DFT results

PtHfS4, 2D sheet / PET-OMat-S (machine-learned potential) (remark: without LO-TO splitting) / highest zone-center phonon 331 cm-1
rock-salt NaF in Fm-3m / PBEsol (remark: without LO-TO splitting) / highest zone-center phonon 245 cm-1 [experimental value: highest zone-centre phonon 250.5 cm⁻¹]
ZnF2 in P6_222 / PBEsol (remark: without LO-TO splitting) / highest zone-center phonon 607 cm-1 [experimental value: ZnF2 (rutile, P42/mnm): highest zone-centre phonon 522 cm⁻¹ (single crystal, B2g, Raman)]
ordered Si0.5Ge0.5 in Pmna / PBE (remark: without LO-TO splitting) / highest zone-center phonon 478 cm-1 [experimental value: Si0.5Ge0.5 (diamond-type random alloy, Fd-3m): highest zone-centre phonon 490 cm⁻¹ (film, 300 K, Raman scattering)]